First-principles data

Task: estimate the HSE result for rhombohedral InCuOS in R-3m (remark: doubtful: it includes the strain energy of another functional's geometry).
Answer: energy of formation -0.82 eV per atom

Q: What does r²SCAN give for ZrNi2Al in P63/mmc?
A: The energy of formation is -0.64 eV per atom.

Q: What does r²SCAN give for monoclinic BaAsBS<sub>4</sub> in C2/m?
A: The energy of formation is -1.04 eV per atom.

Q: What does MACE-MPA-0 (machine-learned potential) give for tetragonal TaMnRh<sub>2</sub> intermetallic in P4/mmm?
A: The energy of formation is -0.48 eV per atom.

Q: What does HSE give for tetragonal RuPtNiAl<sub>3</sub> intermetallic in P4mm (remark: doubtful: it includes the strain energy of another functional's geometry)?
A: The energy of formation is -0.96 eV per atom.

Task: estimate the SevenNet-l3i5 (machine-learned potential) result for monoclinic Sc<sub>3</sub>Se<sub>2</sub>P<sub>2</sub> in C2/m.
Answer: energy of formation -1.43 eV per atom

Task: estimate the RPA@r2SCAN result for NbAu in P21/m.
Answer: energy of formation -0.11 eV per atom

Task: estimate the rVV10 result for cubic Zn<sub>4</sub>Te<sub>3</sub>O in P-43m.
Answer: energy of formation -0.53 eV per atom

Task: estimate the SevenNet-l3i5 (machine-learned potential) result for tetragonal ScAu<sub>2</sub>Si<sub>2</sub> (scandium gold silicide) in I4/mmm.
Answer: energy of formation -0.38 eV per atom

Q: What does AM05 give for tetragonal BaSiCl<sub>5</sub>F in I4mm?
A: The energy of formation is -1.88 eV per atom.

Task: estimate the WC result for monoclinic SrSnP<sub>2</sub>O<sub>8</sub> in C2/m (remark: doubtful: it includes the strain energy of another functional's geometry).
Answer: energy of formation -2.38 eV per atom

When ZnAs2 (P21/c) is measured, the formation enthalpy is -73.61 kJ/mol (emf of a molten-salt cell).
Q: What does DFT-LDA give for ZnAs2 in P-3m1?
A: The energy of formation is 0.08 eV per atom.

Q: What does vdW-DF2 give for monoclinic Hf<sub>3</sub>Ti<sub>3</sub>Mo<sub>2</sub>Ga<sub>4</sub> intermetallic in C2/m (remark: doubtful: it includes the strain energy of another functional's geometry)?
A: The energy of formation is -0.21 eV per atom.

Task: estimate the r²SCAN result for hexagonal NaPbSb (sodium lead antimonide) in P6<sub>3</sub>mc.
Answer: energy of formation -0.33 eV per atom

Q: What does r²SCAN give for hexagonal Ag<sub>5</sub>In intermetallic in P-62m?
A: The energy of formation is -0.04 eV per atom.

Task: estimate the SG4 result for tetragonal CdHfN<sub>2</sub> (cadmium hafnium nitride) in I4<sub>1</sub>/amd.
Answer: energy of formation -0.77 eV per atom

Q: What does r2SCAN+rVV10 give for rhombohedral Ba<sub>3</sub>PtAu<sub>2</sub>Sb<sub>3</sub> (barium platinum gold antimonide) in R32 (remark: doubtful: it includes the strain energy of another functional's geometry)?
A: The energy of formation is -1.07 eV per atom.

Q: What does SCAN give for tetragonal LuY<sub>2</sub>Cu intermetallic in P4/mmm?
A: The energy of formation is -0.09 eV per atom.

Task: estimate the DFT-LDA result for Ga4P3Bi in R3m (remark: doubtful: it includes the strain energy of another functional's geometry).
Answer: energy of formation -0.19 eV per atom

Task: estimate the HSE result for trigonal Hf<sub>5</sub>S<sub>2</sub>Se<sub>6</sub>Te<sub>2</sub> in P3m1 (remark: doubtful: it includes the strain energy of another functional's geometry).
Answer: energy of formation -1.45 eV per atom

Task: estimate the DFT-LDA result for CsMg4P3 in P4/mmm.
Answer: energy of formation -0.70 eV per atom

Q: What does GGA-PBEsol give for monoclinic OsTlOCl<sub>4</sub> in C2/m (remark: doubtful: it includes the strain energy of another functional's geometry)?
A: The energy of formation is -0.80 eV per atom.

Q: What does GGA-PBEsol give for trigonal Mg<sub>3</sub>Cd<sub>3</sub>Se<sub>2</sub>Te<sub>4</sub> in P3m1?
A: The energy of formation is -0.70 eV per atom.

Experimentally, LiAlO2 (phase not stated) has a formation enthalpy of -1190 kJ/mol (298 K).
Q: What does r²SCAN give for rhombohedral LiAlO<sub>2</sub> (lithium aluminum oxide) in R-3m?
A: The energy of formation is -2.79 eV per atom.

Task: estimate the GGA-PBEsol result for monoclinic Nb<sub>2</sub>Se<sub>5</sub> (niobium selenide) in C2/m.
Answer: energy of formation -0.38 eV per atom

Task: estimate the GGA-PBEsol result for tetragonal Ca<sub>2</sub>La<sub>4</sub>Pd<sub>5</sub>Pt intermetallic in I4/mmm.
Answer: energy of formation -0.74 eV per atom

When MgMoO4 (C2/m) is measured, the formation enthalpy is -1401.2 kJ/mol, or -2.4205 eV/atom (298 K).
Task: estimate the DFT-LDA result for monoclinic MgMoO<sub>4</sub> (magnesium molybdenum oxide) in C2/c.
Answer: energy of formation -2.42 eV per atom

Task: estimate the PET-MAD-S 1.6 (machine-learned potential) result for trigonal Ba<sub>2</sub>SrSb<sub>2</sub> (barium strontium antimonide) in P-3m1.
Answer: energy of formation -1.27 eV per atom

Task: estimate the PET-OMat-S (machine-learned potential) result for rhombohedral WPd<sub>4</sub> intermetallic in R-3m.
Answer: energy of formation -0.03 eV per atom

Task: estimate the HSE result for tetragonal W<sub>4</sub>Cu intermetallic in I4/m (remark: doubtful: it includes the strain energy of another functional's geometry).
Answer: energy of formation 0.39 eV per atom

Task: estimate the HSE result for tetragonal PdAuSn<sub>4</sub> intermetallic in P4/mmm.
Answer: energy of formation -0.25 eV per atom

In the lab, AuIn (phase not stated) shows a formation enthalpy of -10.8 kcal/mol (298.15 K).
Task: estimate the OFR2 result for triclinic AuIn intermetallic in P-1 (remark: doubtful: it includes the strain energy of another functional's geometry).
Answer: energy of formation -0.22 eV per atom